Pt2ZnGe2 (P-3m1, #164) by TM (remark: doubtful: the cell isn't fully relaxed) -> average volume per atom 16.5 Å³/atom
V5RuGe2 (P-4m2) by r²SCAN+D3(BJ)-ATM -> density of electronic states g(E) within roughly 0.2 eV on either side of the Fermi level 0.510 states/eV per atom
CuSbTe2 (Cmmm) by vdW-DF3-opt1 -> formation energy from the elements 0.08 eV atom⁻¹
MnPdNi6 (P-6m2) by optB88-vdW -> density of electronic states g(E) within roughly 0.2 eV on either side of the Fermi level 1.386 states/eV per atom, spin polarisation of the electronic states near the Fermi level -65.94 %, maximum spin magnetic moment on a single atom 3.298 Bohr magnetons
8H-carborundum (P63mc, #186), biaxially strained by -1.6% in the (11-20) plane by DFT-LDA -> CBM effective mass 0.38 m₀; vs experimental value: unstrained SiC (α, P63mc): electron mass 0.6 m_e (averaged effective mass)
Pb5Sn2Se7 (Immm, #71), Immm ordered phase, 43% dissimilar pairs by PET-OMAD-S (machine-learned potential) -> frequency of the lowest Γ-point optical mode (negative values denote imaginary frequencies) -33.97 cm^-1
FeS (P-6m2), at 12 GPa by MS1 (remark: not the ground state; doubtful) -> average volume per atom 12.5 Å³/atom; vs experimental value: FeS (P-62c) at ambient pressure: volume 15.11 Å³/atom (diffraction)
TaTiNbW4Cr (R-3m, #166), R-3m ordered phase, 100% dissimilar pairs by MACE-MPA-0 (machine-learned potential) -> S-wave velocity of the polycrystalline material 2.568 km/s, Θ_D (elastic) 339.2 K